With DFT (PBEsol), we obtain for ZrCrN₂ [P3̄m1, #164] (on the lattice of ZrMoN2) a mean nearest-neighbour (NN) spacing of 2.173 angstrom and a ⟨dNN⟩ (Cr site, 6-fold coordination) of 2.107 angstrom.
Calculations on Os₂MgZn₄Ga [R3̄m, #166] with DFT (PBE) yield a heat of formation of 0.2 eV per atom.
With PBE+U, we obtain for Na2CoNiO3 [C2/c] a lattice constant a of 12.64 angstrom, a b lattice parameter of 11.04 angstrom, a lattice constant c of 5.560 angstrom and a conventional-cell β of 114.5 deg.
Calculations on BaSnZr₂O₆ [Amm2, #38] with DFT (PBEsol) yield a lowest zone-center optical phonon frequency (negative if imaginary) of -89.83 cm-1.
With optB88-vdW, we obtain for L10 FePt [P4/mmm] (+1.5% biaxial strain in the (001) plane) an average DOS within approximately ±0.2 eV of the Fermi level of 0.729 states/eV per atom, a mean magnitude of the group velocity on the Fermi surface of 4.601 10⁵ m/s, a degree of spin polarisation around EF of -50.21 %, a largest local magnetic moment (spin contribution) of 2.973 μB, a strain energy of 6.776 meV atom⁻¹ and a ⟨σ∥⟩ (tension positive) of 3.594 GPa. In the lab, FePt (P4/mmm) shows an ordered moment of 2.8 μB (for Fe, by neutron diffraction, on a bulk sample).
With DFT (r2SCAN), we obtain for Cd₃ZnSe₂Te₂ [Cm, #8] (-2% uniaxial strain along [001]) a lattice constant a of 14.68 angstrom, a b lattice parameter of 4.437 angstrom, a lattice constant c of 7.498 angstrom, a calculated density of 5.648 g/cm³, a mean nearest-neighbour (NN) spacing of 2.609 angstrom and a minimum first-shell coordination distance d_min of Cd of 2.659 angstrom.
With vdW-DF-cx, we obtain for InGaAs₂ [R3̄m, #166] a heat of formation of -0.1 eV per atom.
With PBE0@PBE, we obtain for GeZrSi2O8 [I-4m2] a theoretical VBM–CBM gap of 4.0 eV.
With r2SCAN+D3(BJ), we obtain for PbZnTe₂ [P4̄m2, #115] (remark: doubtful: it includes the strain energy of another functional's geometry) a heat of formation of -0.3 eV per atom.
With r2SCAN+rVV10, we obtain for Al5BN6 [P3m1] (at 7.5 GPa) a hole effective mass mh* harmonically averaged over directions of 0.846 m_e.
With MACE-MPA-0 (machine-learned potential), we obtain for PtCo₃GeS₂ [R3̄m, #166] a heat of formation of -0.1 eV per atom.
With DFT (r2SCAN), we obtain for CuGaSSe [Cc] (+2.4% biaxial strain in the (100) plane) an electron band mass of 0.10 m_e.
With hybrid DFT (HSE06), we obtain for beta-quartz-type FePO₄ (remark: not the ground state) a largest local magnetic moment (spin contribution) of 4.206 μB. When FePO4 (Pnma) is measured, the ordered moment is 4.15 μB (for Fe, at 2 K, by neutron diffraction, on a powder).
With PET-OMAD-S (machine-learned potential), we obtain for δ3-MoN (remark: doubtful: it includes the strain energy of another functional's geometry) a ΔE relative to P63/mmc of -13.66 meV atom⁻¹.
Calculations on Fe5CoNi4 [C2/m] with PET-OMat-S (machine-learned potential) yield a heat of formation of 0.0 eV per atom.
With DFT (PBEsol), we obtain for SiGe [Ama2, #40] (+2% uniaxial strain along [010]) (remark: without LO-TO splitting) a maximum zone-center phonon frequency (no LO-TO splitting) of 463 cm-1. When Si0.5Ge0.5 (diamond-type random alloy, Fd-3m) is measured, the highest zone-centre phonon is 490 cm⁻¹ (film, 300 K, Raman scattering).